Q: What does PBE give for Fe3Co2Ni7 in Pmmm (-1% (001) biaxial strain)?
A: The cell volume per atom is 11.0 Å^3/atom.

Task: estimate the PBEsol result for Cd3SSeTe in P3m1 (-2% (11-20) biaxial strain).
Answer: cell volume per atom 28.4 Å^3/atom

Q: What does GFN1-xTB (tight binding) give for Co3NiSi8 in C2/m?
A: The cell volume per atom is 13.9 Å^3/atom.

Task: estimate the r2SCAN result for Mg6SSe3Te2 in P3m1.
Answer: cell volume per atom 27.9 Å^3/atom

Task: estimate the PET-OMat-S (machine-learned potential) result for Co3Ge2S2 in R-3m (-1.2% [0001] uniaxial strain).
Answer: cell volume per atom 13.9 Å^3/atom

Task: estimate the PBEsol result for TaNbB2 in Amm2 (+1% [100] uniaxial strain).
Answer: cell volume per atom 11.2 Å^3/atom

Task: estimate the PBEsol result for Cd3MgZn2O6 in P31m (-1% [11-20] uniaxial strain).
Answer: cell volume per atom 13.8 Å^3/atom

Task: estimate the vdW-DF-C09 result for HfN in P63/mmc.
Answer: cell volume per atom 11.5 Å^3/atom
When HfN (Fm-3m) is measured, the volume is 11.53 Å³/atom (diffraction).

Task: estimate the r2SCAN result for zinc-blende GaSb in F-43m.
Answer: cell volume per atom 28.7 Å^3/atom

Q: What does PBEsol give for B2 PdCu in Pm-3m (at 6 GPa)?
A: The cell volume per atom is 12.6 Å^3/atom.
Experimentally, PdCu (Pm-3m) at ambient pressure has a volume of 13.34 Å³/atom (diffraction).

Task: estimate the EAM (force field) result for W in Im-3m (-4.5% (001) biaxial strain).
Answer: cell volume per atom 15.1 Å^3/atom
In the lab, unstrained W (Im-3m) shows a volume of 15.85 Å³/atom (diffraction).

Q: What does r2SCAN give for Ru7Ni3 in Amm2 (-0.8% (100) biaxial strain)?
A: The cell volume per atom is 12.6 Å^3/atom.

Task: estimate the PET-OMAD-S (machine-learned potential) result for Al2CS in R3m (+1% [1-100] uniaxial strain).
Answer: cell volume per atom 15.4 Å^3/atom

Q: What does PBE+D3(BJ) give for AlBNAs in P-6m2 (-0.5% (0001) biaxial strain)?
A: The cell volume per atom is 15.1 Å^3/atom.

Q: What does PET-OMAD-S (machine-learned potential) give for BiSeI in Pnma?
A: The cell volume per atom is 32.0 Å^3/atom.
In experiments on it, the volume is 32.34 Å³/atom (293 K, diffraction).

Q: What does WC give for PbCdSSe in R3m?
A: The cell volume per atom is 30.6 Å^3/atom.